Simulation summary

Crystal & Symmetry & Case & Theory & Remark & ε∞ & observed \\
\hline
X2-yttrium monosilicate & C2/c, No. 15 & - & DFT-LDA & - & 3.59 & electronic permittivity 3.11 (least principal value, infrared generalized ellipsometry) \\
orthorhombic CsPbBr3 & Pnma & - & PBE0 & - & 3.81 & - \\
calcium aluminum niobium oxide (Ca2AlNbO6) & P21/c, No. 14 & - & RPBE & - & 4.56 & - \\
rock-salt lithium chloride & - & - & BLYP & - & 2.84 & electronic permittivity 2.7 (NaCl type, infrared reflectivity oscillator fit) \\
chalcopyrite cadmium silicon diarsenide & I-42d, No. 122 & - & DFT-LDA & - & 13.7 & electronic permittivity 11.6 (in the basal plane) \\
barium magnesium tantalum oxide & P-3m1, No. 164 & - & revPBE+D3 & - & 4.55 & - \\
magnesite (magnesium carbonate) & R-3c, No. 167 & - & PBE0 & - & 2.61 & - \\
BaSm2CuO5 & Pnma & - & DFT (PBE) & - & 6.60 & - \\
B1 lead sulphide & - & - & HSE06+D3 & - & 14.3 & electronic permittivity 17.2 (298 K) \\
zinc-blende ZnS & F-43m & - & DFT (r2SCAN) & - & 5.43 & electronic permittivity 5.13 (cubic) \\
alpha-dibismuth trimolybdenum dodecaoxide & - & - & HSEsol & - & 4.75 & - \\
BaSm2ZnO5 & Pnma & - & r2SCAN0 & - & 3.89 & - \\
BiTaO4 & Pnna & on the r2SCAN+rVV10 structure & DFT (r2SCAN) & - & 5.41 & - \\
BeAl2O4 & Pnma & - & PBE0 & - & 2.96 & - \\
perovskite barium zirconium trisulfide & Pnma, No. 62 & - & r2SCANh & - & 7.58 & - \\
scheelite SrWO4 & I41/a & - & PBE+U & - & 3.45 & - \\
trirutile cobalt(II) tantalate & - & - & DFT (PBE) & - & 6.76 & - \\
rock-salt lithium bromide & Fm-3m, No. 225 & - & revPBE & - & 3.27 & electronic permittivity 3.17 \\
chalcopyrite CdSnP2 & I-42d & - & PBE0 & - & 9.45 & electronic permittivity 10 (chalcopyrite, 300 K, unpolarized, infrared) \\
dipotassium trimolybdate & C2/c, No. 15 & - & RPBE & it relaxed far from the starting structure & 2.84 & - \\
orthorhombic samarium orthoaluminate & - & - & RPBE & - & 4.34 & - \\
rock-salt YbS & Fm-3m & - & HSEsol & - & 7.09 & - \\
barium thulium copper oxide (BaTm2CuO5) & Pnma, No. 62 & - & revPBE+D3 & - & 6.32 & - \\
Li2SO4·H2O & P21 & - & DFT (r2SCAN) & - & 2.19 & - \\